Task: estimate the r2SCAN result for TaNbO$_5$ (space group #26).
Answer: mean atomic volume 17.2 Å3/atom

Task: estimate the r2SCAN result for NbMoCo$_5$Al (space group #38).
Answer: mean atomic volume 11.9 Å3/atom

Q: What does PBEsol give for a Ga dopant on a Nb site in Nb$_3$Te (space group #223) (1-in-24 replacement)?
A: The D(E) averaged from about 0.4 eV below to about 0.4 eV above E$_F$ is 0.581 states/eV per atom.

Task: estimate the HSE12 result for the (10-10) face of Rb$_3$HCl$_2$ (space group #164) (11.7 Å slab).
Answer: theoretical minimum direct band gap 3.777 eV

Q: What does r2SCAN give for the (110) surface of Pt (space group I4/mmm) (11.9 Å film)?
A: The WF is 5.61 eV.
When Pt (Fm-3m) is measured, the work function is 5.4 eV ((110) face).

Task: estimate the PBEsol result for the (100) surface of Sr2CuOsO6 (space group I4/m) (10.7 Å film).
Answer: D(E) averaged from about 0.2 eV below to about 0.2 eV above E$_F$ 0.325 states/eV per atom and highest spin magnetic moment among all atomic sites 0.502 Bohr magnetons

Q: What does r²SCAN+D3(BJ) give for a Bi dopant on a Te site (site 3 of 6) in MgHg$_2$Te$_3$ (space group #156) (1-in-18 replacement)?
A: The substitutional energy is 1.62 eV.

Q: What does HSE06 give for the (11-20) face of YTlSSe (space group #186) (8.0 Å slab)?
A: The theoretical minimum direct band gap is 2.763 eV.

Q: What does PBEsol give for the (0001) surface of YPt2Pd3 (space group R-3m) (21.1 Å film)?
A: The E$_{surf}$ is 1.62 J m-2.

Q: What does r2SCAN give for In$_2$Al$_4$P$_5$Sb (space group #156)?
A: The lattice parameter a is 4.053 Å and the c-axis length is 19.90 Å.

Q: What does HSE06 give for a (100) film of Ca2CuFeO3S (about 8 Å thick)?
A: The ionization potential (IP) is 4.06 eV.

Task: estimate the r²SCAN+SOC result for the (100) face of SrScPt$_2$Zn (space group #119) (6.3 Å slab).
Answer: WF 3.52 eV